First-principles data

According to PET-OMat-S+D3(BJ) (machine-learned potential), SnPtS4 [P2/m] has a cell volume per atom of 19.8 Å³ per atom.

According to DFT (PBEsol), Co₃PdAg₅Sn₃ [P3m1] has a cell volume per atom of 16.1 Å³ per atom.

Experiment gives Sn (Fd-3m) a volume of 34.19 Å³/atom (diffraction). At the DFT (PBE) level, diamond cubic elemental tin shows a cell volume per atom of 36.8 Å³ per atom.

Measurements on LaSO (Cmce) find a volume of 19.43 Å³/atom (diffraction). At the DFT (PBEsol) level, LaSO [Cmce] shows a cell volume per atom of 18.9 Å³ per atom.

At the r2SCAN meta-GGA level, ordered Ge₀.₇₅Si₁.₂₅C [Pm] shows a cell volume per atom of 13.6 Å³ per atom.

According to PET-OMat-S (machine-learned potential), ordered Ta₀.₅Nb₀.₅As₀.₂₅P₀.₇₅ [Cm] has a cell volume per atom of 16.5 Å³ per atom.

At the PET-OMat-S (machine-learned potential) level, CaZn₂Pd₃ [P6/mmm] shows a cell volume per atom of 18.2 Å³ per atom.

According to PET-MAD-S 1.6+D3(BJ) (machine-learned potential), SnPtS2Se2 [P2/m] has a cell volume per atom of 22.4 Å³ per atom.

According to MACE-MPA-0+D3(BJ) (machine-learned potential), La₂CdSnO₆ [P2₁/c] has a cell volume per atom of 14.3 Å³ per atom.

At the MACE-MPA-0 (machine-learned potential) level, GeSi2N4 [Pm] shows a cell volume per atom of 11.2 Å³ per atom.

At the PET-OMat-S (machine-learned potential) level, ordered Na₂Mo₀.₅W₀.₅O₄ [F4̄3m] shows a cell volume per atom of 14.1 Å³ per atom.

At the PET-MAD-S 1.6 (machine-learned potential) level, ordered Ba₀.₅Ca₀.₅Mg₄Y [P3m1] shows a cell volume per atom of 28.6 Å³ per atom.

At the SevenNet-0 (machine-learned potential) level, VNbCN [P3m1] shows a cell volume per atom of 10.4 Å³ per atom.

Measurements on TiNBr (Pmmn) find a volume of 18.26 Å³/atom (diffraction). At the vdW-DF-C09 level, α-titanium nitride bromide shows a cell volume per atom of 17.9 Å³ per atom.

According to PET-MAD-S 1.6 (machine-learned potential), LiAgF₄ [P2₁/c] has a cell volume per atom of 13.0 Å³ per atom.

Experimentally, YZn (Pm-3m) has a volume of 22.56 Å³/atom (diffraction). According to PET-MAD-S 1.6 (machine-learned potential), B2 YZn has a cell volume per atom of 22.7 Å³ per atom.